Calculated properties

r2SCAN+D4 gives AgSb2Te4 (R3m) a density of 6.93 g/cm³ and a Fermi-level density of states of 0.56 per eV per atom.
r2SCAN+rVV10 gives Ca2RuSi (P4/nmm) a density of 3.38 g/cm³, a formation energy with respect to competing phases of -25 meV/atom, a cohesive energy of 4.49 eV/atom and a Fermi-level density of states of 0.60 per eV per atom.
HSE06 predicts that scandium oxysulfide (Sc2O2S) (P-3m1) has a computed direct gap Eg^dir of 3.93 eV.
r2SCAN gives the (010) face of K2BeO2 (P21/c) a surface energy σ of 0.28 J/m^2.
r2SCAN gives InNbTeO5(TeO3) (Pca21) a net magnetic moment μ of 0.00 Bohr magnetons per atom.
PBEsol gives MoC on 1.8 nm HfO2 and 0.7 nm SiO2, cap plane with 1 Al, oxygen plane with 2 N a work of separation of 6.30 J/m^2.
r2SCAN predicts that Pb2LaF7 (Cm) has a computed direct gap Eg^dir of 4.83 eV.
r2SCAN predicts that the (100) face of antiperovskite Ni3CdC (remark: on the NiCd side of (100), nearest to Ni) has a r2SCAN activation energy for H2 dissociation from the gas phase of 0.05 eV, a H2 dissociation barrier relative to the adsorbed molecule at the r2SCAN level of 0.12 eV, a r²SCAN transition state energy for dissociative chemisorption of H2 of -0.39 eV and a DFT-r2SCAN energy of side-by-side H2 dissociation products of -0.42 eV.
r2SCAN+rVV10 gives Hf2Ge3Se (Cmcm) a volume of 18.1 Å3/atom.
r2SCAN gives quartz-type BAsO4 (P3121) a volume of 10.3 Å3/atom. Experiment gives it a volume of 10.25 Å³/atom (diffraction).
HSE06+D3 gives Zn2ScO2N (R-3m) a ΔHf of -1.83 eV/atom.
r2SCAN predicts that U3Cu4Ge4 (Immm) has a ΔHf of -0.37 eV/atom.